DFT results

HSE06 run on Hg2Cd2ZnTe5 (I-4m2) finished: calculated direct gap Eg^dir = 0.88 eV
HSE06 run on In4Sb3P (Pmm2, #25) finished: calculated direct gap Eg^dir = 0.27 eV
HSE06 run on In3GaO6 (R-3, #148) finished: calculated direct gap Eg^dir = 3.12 eV, theoretical density = 6.97 g/cc, energy relative to the most stable decomposition products = 26 meV/atom
HSE06 run on MgHgCd2S4 (I-42m, #121) finished: calculated direct gap Eg^dir = 2.17 eV, calculated E_gap with SO coupling = 2.16 eV, theoretical density = 4.83 g/cc, energy relative to the most stable decomposition products = 8 meV/atom
HSE06 run on BiBO3 (P21/c, #14) finished: calculated direct gap Eg^dir = 4.43 eV, calculated E_gap with SO coupling = 3.95 eV
HSE06 run on Si5O(PO4)6 (R-3, #148) finished: calculated direct gap Eg^dir = 7.84 eV, theoretical density = 2.77 g/cc, energy relative to the most stable decomposition products = -12 meV/atom
HSE06 run on ZnBe3Se4 (I-42m) finished: calculated direct gap Eg^dir = 3.54 eV, calculated E_gap with SO coupling = 3.39 eV
HSE06 run on BaRh2Si9 (C2/c, #15) finished: calculated direct gap Eg^dir = 0.54 eV, calculated E_gap with SO coupling = 0.34 eV
HSE06 run on CdZnTeSe (R3m, #160) finished: calculated direct gap Eg^dir = 0.81 eV, calculated E_gap with SO coupling = 0.50 eV
HSE06 run on La3BO3N2 (Pnma, #62) finished: calculated direct gap Eg^dir = 2.15 eV
HSE06 run on Ba2HgI6 (P21/c, #14) finished: calculated direct gap Eg^dir = 2.61 eV
HSE06 run on rocksaline MgWN2 finished: calculated direct gap Eg^dir = 2.41 eV
HSE06 run on KCrUO6(NO3) (P21/c, #14) finished: calculated direct gap Eg^dir = 3.96 eV
HSE06 run on alpha-MgAgSb finished: calculated direct gap Eg^dir = 0.75 eV, calculated E_gap with SO coupling = 0.28 eV [experimental value: band gap 0.16 eV (estimate from experiment)]
HSE06 run on In6WO12 (R-3, #148) finished: calculated direct gap Eg^dir = 3.72 eV
HSE06 run on euclase (BeAlSiO4(OH)) finished: calculated direct gap Eg^dir = 7.67 eV
r2SCAN run on AgAlSnS4 (I-4, #82) finished: calculated direct gap Eg^dir = 2.19 eV
HSE06 run on AsSe2 (C2) finished: calculated direct gap Eg^dir = 1.28 eV
HSE06 run on Ag3In2(PO4)3 (C2/c, #15) finished: calculated direct gap Eg^dir = 3.17 eV, calculated E_gap with SO coupling = 3.08 eV
HSE06 run on CsBiF6 (Fm-3m) finished: calculated direct gap Eg^dir = 5.82 eV, calculated E_gap with SO coupling = 5.60 eV
r²SCAN+rVV10 run on ScPS4 (P-1) finished: calculated direct gap Eg^dir = 2.16 eV
HSE06 run on Mg2In2S5 (P-3m1) finished: calculated direct gap Eg^dir = 2.16 eV
HSE06 run on Zn2O(SO4) (C2/m, #12) finished: calculated direct gap Eg^dir = 5.48 eV
HSE06 run on Ag4TeO5 (C2/c, #15) finished: calculated direct gap Eg^dir = 1.00 eV, calculated E_gap with SO coupling = 0.99 eV